Calculated properties

[r2SCAN] antiperovskite Mn3GaC (Pm-3m), on the lattice of Mn3AlC: average DOS within approximately ±0.2 eV of the Fermi level = 0.744 states/eV per atom, electron spin polarization in an energy window around EF = -0.68 %, largest local spin magnetic moment μ_spin = 2.781 μ_B; vs observed: unstrained Mn3GaC (Pm-3m): ordered moment 1.8 μB (for Mn, neutron diffraction)
[PET-OMAD-S (machine-learned potential)] InSc₅N₆ (C2/m), -0.8% biaxial strain in the (001) plane: volume = 11.2 A^3/atom